Simulation summary

An isolated sheet of germanium monosulfide (GeS) was studied in DFT-r2SCAN (remark: doubtful: it relaxed to a cell whose proportions differ from the given one's by over 8%), where its harmonic mean of the directional hole effective masses equals 0.645 mₑ.
AlB2N3 (space group Cm) (+3.6% shear strain between [010] and [100]) was studied in HSE06@PBE, where its theoretical VBM–CBM gap equals 3.83 eV.
In experiments on unstrained CdCl2 (R-3m), the volume is 24.94 Å³/atom (diffraction). cadmium chloride (CdCl2) (space group R-3m, #166) (ε_biax = +0.75% in the (0001) plane) was studied in DFT (LDA), where its volume per atom equals 23.6 A^3/atom.
Measurements on Zr0.5Ti0.5O2 (orthorhombic, Pbcn) find a density of 5.15 g/cm³ (theoretical density from unit cell). Within DFT-PBEsol, ordered Zr0.5Ti0.5O2 (space group Pnc2, #30) is found to have a cell length a of 5.004 Å, a cell parameter along the b axis of 4.810 Å, a lattice parameter c of 5.594 Å, a ρ_calc of 5.009 g/cm³ and an average nearest-neighbor distance ⟨dNN⟩ of 1.908 Å.
Al4Ga3P2As5 (space group Cm, #8) (ε_biax = -2% in the (010) plane) was studied in DFT-PBEsol, where its harmonic mean of the directional hole effective masses equals 0.233 mₑ, its E_strain equals 8.993 meV/atom and its mean in-plane normal stress in the tension-positive convention equals -3.239 GPa.
Within DFT (LDA), ordered AlP0.5As0.5 (space group R3m, #160) (+1.5% axial strain in the [0001] direction) is found to have a volume per atom of 21.3 A^3/atom.
BiScO3 (space group R3c, #161) was studied in DFT-r2SCAN (remark: doubtful: it includes the strain energy of another functional's geometry), where its formation energy from the elements equals -2.58 eV per atom.
When unstrained PbTiO3 (P4mm) is measured, the density is 7.9 g/cm³ (single crystal). When unstrained PbTiO3 (tetragonal perovskite, P4mm) is measured, a = 3.904, c = 4.152 Å (300 K). tetragonal PTO (space group P4mm, #99) (+1.6% axial strain in the [110] direction) was studied in DFT-PBEsol, where its cell length a equals 3.909 Å, its lattice parameter c equals 4.101 Å, its ρ_calc equals 8.030 g/cm³, its average nearest-neighbor distance ⟨dNN⟩ equals 2.009 Å, its minimum distance from O to its nearest neighbors equals 1.783 Å and its maximum first-shell bond length around oxygen equals 1.978 Å.
In the lab, unstrained Mg2SiO4 (forsterite, Pnma) shows a band gap of 8.8 eV. Within HSE06@PBE, forsterite (magnesium orthosilicate) (+1.5% axial strain in the [100] direction) is found to have a theoretical min. direct gap of 6.696 eV.
Eu3O2S (space group P-3m1) was studied in HSEsol, where its theoretical VBM–CBM gap equals 0.00 eV.
Within DFT-PBEsol, ordered In0.5Ga0.5N (space group P3m1, #156) (ε_biax = -1.2% in the (0001) plane) is found to have an E_strain of 3.763 meV/atom and a mean in-plane normal stress in the tension-positive convention of -3.756 GPa.
ordered LuSc0.5In0.5N2 (space group I-4m2, #119) was studied in DFT-r2SCAN, where its formation energy from the elements equals -1.55 eV per atom.
Co2PCl (space group R3m, #160) (under an applied pressure of 1 GPa) was studied in rev-vdW-DF2, where its cell length a equals 3.410 Å, its lattice parameter c equals 19.20 Å, its ρ_calc equals 4.748 g/cm³, its average nearest-neighbor distance ⟨dNN⟩ equals 2.198 Å, its minimum distance from Cl to its nearest neighbors equals 2.329 Å and its maximum first-shell bond length around chlorine equals 2.329 Å.
GaNbCS (space group R3m) was studied in DFT-PBEsol, where its average DOS within approximately ±0.2 eV of the Fermi level equals 0.193 states/eV per atom and its ⟨vF⟩ equals 4.177 10⁵ m/s.
ordered PtSi0.25Ge0.75 (space group Pm, #6) (ε_biax = +1% in the (001) plane) was studied in PET-MAD-S 1.6 (machine-learned potential), where its E_strain equals 1.997 meV/atom and its mean in-plane normal stress in the tension-positive convention equals 1.952 GPa.
AlGa5N6 (space group P3m1, #156) (lattice fixed to that of In5AlN6) was studied in HSE06@PBE, where its theoretical VBM–CBM gap equals 1.34 eV.
Within DFT-r2SCAN, MgHgSeTe (space group Pmm2) is found to have a volume per atom of 31.2 A^3/atom.
Within DFT-PBEsol, zirconium oxysulfide (ZrOS) (space group P-4m2, #115) is found to have a lowest zone-centre optic mode frequency (negative when imaginary) of 40.81 1/cm, a ⟨ε∞⟩ of 7.338 and a polarization-averaged long-wavelength refractive index of 2.709.
An isolated sheet of MoNbS3Se was studied in AM05 (remark: doubtful), where its WF equals 5.89 eV.
Within DFT (LDA), ordered Hg0.5Cd0.5S0.5Te0.5 (space group R3m, #160) (remark: doubtful: it includes the strain energy of another functional's geometry) is found to have a formation energy from the elements of -0.28 eV per atom.
Within optB86b-vdW, ReMo3S8 (space group P-6m2, #187) is found to have an average DOS within approximately ±0.4 eV of the Fermi level of 0.261 states/eV per atom.
Experimentally, unstrained SiC (6H, P63mc) has an electron mass of 0.61 m_e. Within GLLB-SC, 6H-silicon carbide (ε_biax = +2% in the (0001) plane) is found to have an electron band mass of 0.47 mₑ.
Within DFT-HSE06, calcite-type indium borate is found to have a theoretical min. direct gap of 5.229 eV.
As measured, unstrained InN (P63mc) has a volume of 15.39 Å³/atom (diffraction). indium nitride (InN) (+1.5% axial strain in the [0001] direction) was studied in DFT-PBE, where its volume per atom equals 16.2 A^3/atom.
Within DFT-PBEsol, Ga3AsSb2 (space group Imm2, #44) is found to have a volume per atom of 26.6 A^3/atom.
In experiments on Al2Se3 (Cc), the volume is 24.63 Å³/atom (diffraction). Al2Se3 (space group R3) was studied in SevenNet-0 (machine-learned potential), where its volume per atom equals 25.5 A^3/atom.
Experiment gives CuAlO2 (P63/mmc) a = 2.858, c = 11.293 Å (diffraction). Experiment gives CuAlO2 (rhombohedral, R-3m) a density of 5.104 g/cm³ (X-ray). Within DFT-PBEsol, 2H-CuAlO2 (space group P63/mmc) is found to have a ρ_calc of 5.134 g/cm³, an average nearest-neighbor distance ⟨dNN⟩ of 1.867 Å, a cell length a of 2.848 Å, a lattice parameter c of 11.28 Å and an average of the 6 shortest interatomic distances from the Al site of 1.908 Å.
lithium nitride hydride (Li4NH) (space group I4_1/a, #88) (ε_biax = -1% in the (100) plane) was studied in DFT-PBEsol (remark: doubtful), where its harmonic mean of the directional hole effective masses equals 2.229 mₑ.
Co4CdO5 (space group Cm, #8) was studied in PET-OMat-S (machine-learned potential), where its B0 equals 117 GPa.
ordered Al0.5In0.5AuSb2 (space group P222, #16) (lattice fixed to that of AlInGa2Sb4) was studied in optB88-vdW, where its average DOS within approximately ±0.2 eV of the Fermi level equals 0.584 states/eV per atom.
BaSb2 (space group P6/mmm) was studied in PBE+D3, where its formation energy from the elements equals -0.67 eV per atom.
ordered Sc0.5Al0.5BN2 (space group P3m1, #156) was studied in SevenNet-0 (machine-learned potential), where its lowest zone-centre optic mode frequency (negative when imaginary) equals 62.34 1/cm.